Formula, Space group, Case, measured, Functional, Remark, Volume per atom [A^3/atom]
CaF2, "P63/mmc, no. 194", at 4 GPa, "CaF2 (Fm-3m) at ambient pressure: volume 13.50 Å³/atom (100 K, diffraction)", PBEsol+D3, -, 11.1
Pt6Mn5Fe, "C2/m, no. 12", -, -, GGA-PBEsol, not the ground state, 14.2
ordered Ag2Cd0.5Hg0.5SnS2Se2, "P1, no. 1", -, -, HSE, -, 26.5
HfMo2S8, "C2/m, no. 12", -, -, rev-vdW-DF2, -, 22.1
nickelphosphide (Ni3P), -, uniaxial strain ∥ [001]: +2.4%, unstrained Ni3P (I-4): volume 10.98 Å³/atom (diffraction), r²SCAN, -, 10.7
C22H10Cl4N2, P-1, at 4 GPa, "C22H10Cl4N2 (P-1) at ambient pressure: volume 12.57 Å³/atom (174 K, diffraction)", r2SCAN+D3(BJ), -, 10.1
ordered Ba0.5Ca0.5Mg2Sb2, "Cmme, no. 67", -, -, r²SCAN, -, 29.6
ordered Pb2MgSe2.5Te0.5, "P-3m1, no. 164", -, -, r2SCAN+SOC, -, 27.4